BaNa2SnS2Se2 (C2) by LDA -> computed direct band gap 2.043 eV
CuBOSe (Cc), at a pressure of 3 GPa by TASK -> computed direct band gap 2.059 eV
B3As2Sb (I-4m2), (001) biaxial strain, ε = +2% by DD-RSH-CAM -> computed direct band gap 1.239 eV
Mg2Hg2Se3Te (P3m1), +2% biaxial strain in the (0001) plane, other dimensions held by r2SCAN -> computed direct band gap 0.344 eV
HfHgAg2STe3 (Cm) by r2SCAN -> computed direct band gap 0.858 eV
Sr2GeO4 (I4/mmm) by HSEsol -> computed direct band gap 4.856 eV
SiGe (Cm), at 3 GPa by r2SCAN -> computed direct band gap 1.195 eV
Sc3InN2As2 (P3m1) by HSE06 (remark: doubtful) -> computed direct band gap 0.230 eV
GaIn3Se3S (R3m), +3% [1-100]/[0001] shear strain by HSE06+D3(BJ) -> computed direct band gap 1.240 eV, strain energy 0.866 meV atom⁻¹, σ_shear 0.329 GPa
SbGaO2S (P4mm) by vdW-DF2 -> computed direct band gap 1.740 eV
NbLaPb2O6 (I4/m) by LDA -> computed direct band gap 1.777 eV
InScAl3N5 (R3m), +1.2% uniaxial strain along [0001] by HSE06 -> computed direct band gap 2.630 eV, strain energy 1.866 meV atom⁻¹, uniaxial normal stress (compression negative) 4.113 GPa
MgNaP (P4/nmm) by M05 -> computed direct band gap 3.356 eV
SnIn2S5 (P1), at the lattice parameters of In2SnSe5 by HISS -> computed direct band gap 2.978 eV
ScGaAg2S4 (I-4) by LDA -> computed direct band gap 1.848 eV
AgCuGa2Te3S (Cm), +3% biaxial strain in the (001) plane by HISS -> computed direct band gap 0.798 eV, strain energy 10.50 meV atom⁻¹, average in-plane stress (tensile positive) 2.112 GPa
Te2Se (R3m) by r2SCAN+D4 -> computed direct band gap 0.838 eV
AlSiTe3 (P-31m) by DD-r2SCANH+SOC -> computed direct band gap 1.861 eV
Al3NPAs (P3m1), at a pressure of 16 GPa by r2SCAN0 -> computed direct band gap 1.259 eV
Al2GaInN4 (I-42m), (001) biaxial strain, ε = +2.4% by vdW-DF-C09 -> computed direct band gap 1.969 eV
ZnBaBO3F (P-6) by PBEsol -> computed direct band gap 4.270 eV
TiSi3C4 (P3m1), uniaxially strained by +0.8% along [0001] by HSE06 -> computed direct band gap 2.126 eV
Pb3CdSe3Te (R3m) by revTPSS (remark: doubtful: it relaxed to a cell whose proportions differ from the given one's by over 8%) -> computed direct band gap 1.290 eV
Mo2SSe2Te (Pm), (001) biaxial strain, ε = +1% by HSE06+D3 -> computed direct band gap 1.856 eV, strain energy 2.713 meV atom⁻¹, average in-plane stress (tensile positive) 2.191 GPa
BeZn3Te4 (P-43m), +1.5% biaxial strain in the (111) plane, other dimensions held by Hartree-Fock -> computed direct band gap 8.096 eV
AgSrSeCl (P4/nmm), at the lattice parameters of SrAgTeCl by HSE06 -> computed direct band gap 1.728 eV
NaK2RbI4 (P2/m) by HSE06 -> computed direct band gap 4.639 eV, reciprocal of the direction-averaged inverse hole effective mass 1.061 mₑ, Hill shear modulus 6.02 GPa, Young's modulus E in the Hill approximation 15.39 GPa, Poisson's ratio (Voigt–Reuss–Hill average) 0.279, speed of sound (longitudinal, polycrystalline) 2.458 km/s
Sn4SrSe2S3 (Immm) by vdW-DF2 -> computed direct band gap 0.646 eV
CdZn5Se6 (P3m1) by DD-PBE0 -> computed direct band gap 1.987 eV; vs lab value: CdZn5Se6 (alloy, F-43m): band gap = 2.43 eV (295 K, free-exciton photoluminescence)
InAl3S6 (R3) by GW (G0W0@HSE06) -> computed direct band gap 3.753 eV
chalcopyrite InAgTe2, -2.4% equibiaxial strain in (100), other strain components zero by HSE06 -> computed direct band gap 1.082 eV, strain energy 11.30 meV atom⁻¹, average in-plane stress (tensile positive) -2.329 GPa; vs lab value: unstrained InAgTe2 (I-42d): smallest direct gap = 1.12 eV (300 K, absorption)
AuKSe2 (P4/mbm) by SCAN -> computed direct band gap 1.481 eV